## Ag2Sn5 in C2/m, on the lattice of Ag2In5
DFT-PBEsol results
remark: doubtful
near-Fermi-level density of states (DOS, window half-width ≈ 0.2 eV): 0.419 states/eV per atom

## NaGeO in I4/mmm
DFT-HSE06 results
near-Fermi-level density of states (DOS, window half-width ≈ 0.2 eV): 0.211 states/eV per atom

## NaRuO₃ in R-3m
DFT-PBEsol results
near-Fermi-level density of states (DOS, window half-width ≈ 0.2 eV): 0.510 states/eV per atom

## PdAg6 in R-3m, at 10 GPa
DFT-r2SCAN results
near-Fermi-level density of states (DOS, window half-width ≈ 0.2 eV): 0.243 states/eV per atom

## ZrTa2C3 in I4/mmm, -1.2% uniaxial strain along [100]
DFT-PBEsol results
near-Fermi-level density of states (DOS, window half-width ≈ 0.2 eV): 0.298 states/eV per atom
ΔE vs. the undeformed cell: 2.471 meV/atom
uniaxial stress (tension positive): -5.838 GPa

## Nb₃Al₂ in P4/mbm, under 20 GPa
vdW-DF-C09 results
near-Fermi-level density of states (DOS, window half-width ≈ 0.2 eV): 0.372 states/eV per atom

## Mo₂WIr₃AlGe₂ in Pm
optPBE-vdW results
near-Fermi-level density of states (DOS, window half-width ≈ 0.2 eV): 1.006 states/eV per atom

## Zr₂Cu₃AgSi₄ in C222
DFT-PBEsol results
near-Fermi-level density of states (DOS, window half-width ≈ 0.2 eV): 0.226 states/eV per atom

## ScPd₆Sn₂ in P-62m
DFT-PBEsol results
near-Fermi-level density of states (DOS, window half-width ≈ 0.2 eV): 0.319 states/eV per atom
G_Hill: 45.78 GPa
polycrystalline Young's modulus (Hill): 124.7 GPa
elastic stiffness c11: 240.5 GPa
elastic stiffness c12: 132.3 GPa
elastic stiffness c13: 118.8 GPa

## W₂AgTe₄ in P3m1, at the lattice parameters of Nb₂AgTe₄
r2SCAN+rVV10 results
near-Fermi-level density of states (DOS, window half-width ≈ 0.2 eV): 0.539 states/eV per atom

## Sn5GeC4 in Cm
DFT-r2SCAN results
near-Fermi-level density of states (DOS, window half-width ≈ 0.2 eV): 0.165 states/eV per atom

## IrNiCuAl in Pmmm
optPBE-vdW results
near-Fermi-level density of states (DOS, window half-width ≈ 0.2 eV): 0.830 states/eV per atom
average Fermi velocity: 3.031 10⁵ m/s

## VW in Cmmm
DFT-PBEsol results
near-Fermi-level density of states (DOS, window half-width ≈ 0.2 eV): 0.898 states/eV per atom
average Fermi velocity: 5.015 10⁵ m/s
G_Hill: 90.21 GPa
polycrystalline Young's modulus (Hill): 242.8 GPa
Hill-averaged Poisson ratio: 0.345
polycrystalline longitudinal elastic wave velocity vl: 5.306 km/s

## LaFe in Cmcm, on the lattice of LaPd
HISS results
near-Fermi-level density of states (DOS, window half-width ≈ 0.2 eV): 0.770 states/eV per atom
spin polarization near the Fermi level: -7.29 %
maximum atom-resolved spin moment: 3.253 Bohr magnetons

## Pd₂Sn in P6₃/mmc
r2SCAN-L results
near-Fermi-level density of states (DOS, window half-width ≈ 0.2 eV): 0.428 states/eV per atom

## NdOBiS2 in P4/nmm
rev-vdW-DF2 results
near-Fermi-level density of states (DOS, window half-width ≈ 0.2 eV): 1.054 states/eV per atom
spin polarization near the Fermi level: 93.54 %
maximum atom-resolved spin moment: 2.821 Bohr magnetons

## YScSe in P4/nmm, +0.8% biaxial strain parallel to (001)
DFT-PBEsol results
near-Fermi-level density of states (DOS, window half-width ≈ 0.2 eV): 0.811 states/eV per atom
ΔE vs. the undeformed cell: 1.309 meV/atom
mean in-plane normal stress in the tension-positive convention: 1.319 GPa

## Ti₂MoN₃ in Immm
DFT-PBEsol results
near-Fermi-level density of states (DOS, window half-width ≈ 0.2 eV): 0.449 states/eV per atom

## V₄RhPt in F-43m, +3.6% biaxial strain parallel to (001)
revTPSS results
near-Fermi-level density of states (DOS, window half-width ≈ 0.2 eV): 0.908 states/eV per atom

## Sn₄HgSeTe₄ in I4mm, applied [110]–[001] shear of +1.5%
DFT-r2SCAN results
near-Fermi-level density of states (DOS, window half-width ≈ 0.2 eV): 0.256 states/eV per atom
ΔE vs. the undeformed cell: -2.755 meV/atom
shear stress component: -0.105 GPa

## Fe₃Pt in Pm-3n, 120° magnetic order
DFT (LDA) results
near-Fermi-level density of states (DOS, window half-width ≈ 0.2 eV): 1.328 states/eV per atom
maximum atom-resolved spin moment: 2.375 Bohr magnetons
ΔE vs. the FM-start solution: 142.3 meV per Fe atom
experiment: Fe3Pt (Pm-3m): ordered moment = 2.7 μB (for Fe)

## 1T-niobium disulphide, +2% strain applied along the [11-20] axis
MVS results
near-Fermi-level density of states (DOS, window half-width ≈ 0.2 eV): 0.622 states/eV per atom
average Fermi velocity: 4.421 10⁵ m/s

## cubic triniobium tin, -3% biaxial strain parallel to (110)
DFT-r2SCAN results
remark: doubtful: the cells may differ in a second way, such as a distortion that only some of them made, so their differences needn't come from the stated change
near-Fermi-level density of states (DOS, window half-width ≈ 0.2 eV): 1.079 states/eV per atom

## Co₄AuSn₅ in P4/mmm
MS-PBEl results
near-Fermi-level density of states (DOS, window half-width ≈ 0.2 eV): 0.536 states/eV per atom
spin polarization near the Fermi level: -8.57 %
maximum atom-resolved spin moment: 1.059 Bohr magnetons

## Ru₂CuNiAl₄ in P4mm
HISS+SOC results
near-Fermi-level density of states (DOS, window half-width ≈ 0.2 eV): 0.221 states/eV per atom

## ordered Sr₀.₅Ca₀.₅N₂ in C2, under 6 GPa
optB88-vdW results
near-Fermi-level density of states (DOS, window half-width ≈ 0.2 eV): 0.420 states/eV per atom

## FeTi2Si2 in P4/mbm
BEEF-vdW results
near-Fermi-level density of states (DOS, window half-width ≈ 0.2 eV): 0.558 states/eV per atom
spin polarization near the Fermi level: -3.08 %
maximum atom-resolved spin moment: 1.052 Bohr magnetons

## LaPt2Zn3 in P6/mmm
DFT-r2SCAN results
remark: doubtful
near-Fermi-level density of states (DOS, window half-width ≈ 0.2 eV): 0.393 states/eV per atom

## Cd₆InSb in I4/mmm
DFT-HSE06 results
remark: doubtful
near-Fermi-level density of states (DOS, window half-width ≈ 0.2 eV): 0.346 states/eV per atom

## 1T-molybdenum disulphide
HSE06+D3(BJ) results
near-Fermi-level density of states (DOS, window half-width ≈ 0.2 eV): 0.270 states/eV per atom
average Fermi velocity: 5.611 10⁵ m/s

## Pd₅In in C2/m, at the lattice parameters of Pd₅Ag
r2SCAN+SOC results
near-Fermi-level density of states (DOS, window half-width ≈ 0.2 eV): 0.749 states/eV per atom

## Hf₄N₅ in C2/m
r2SCAN+SOC results
near-Fermi-level density of states (DOS, window half-width ≈ 0.2 eV): 0.171 states/eV per atom